DFT-PBE run on Co2Ni2Cu, (001)-oriented slab, about 12 Å thick (on the ordered crystal's own axes), with Ru for the outermost Co finished: calculated energy band gap = 0.00 eV
DFT-PBEsol run on t-Te (10-11), 5.3 Å film finished: calculated energy band gap = 0.00 eV; vs observed: bulk Te (P3121): band gap = 0.34 eV (298 K)
DFT-PBEsol run on α-PbO2-type GeO2 (Pbcn) finished: calculated energy band gap = 1.41 eV; vs observed: GeO2 (rutile, P42/mnm): band gap = 4.68 eV (10 K, optical absorption)
DFT-PBEsol run on MnAlGe, (001)-oriented slab, about 12 Å thick finished: calculated energy band gap = 0.00 eV
GW (G0W0 from PBE) run on NaLiSi4N6 (Cm) finished: calculated energy band gap = 6.37 eV
DFT-PBE run on β-Si3N4 (0001), 5.9 Å film finished: calculated energy band gap = 2.21 eV; vs observed: bulk Si3N4 (amorphous): band gap = 5.0 eV (stoichiometric)
DFT-PBE run on MnTe (P63/mmc), (11-20) surface, 6.3 Å film (remark: not the ground state) finished: calculated energy band gap = 0.00 eV; vs observed: bulk MnTe (NiAs type, P63/mmc): band gap = 1.3 eV
LDA+U run on Pd2PtCo3O6 (C2/m) finished: calculated energy band gap = 0.00 eV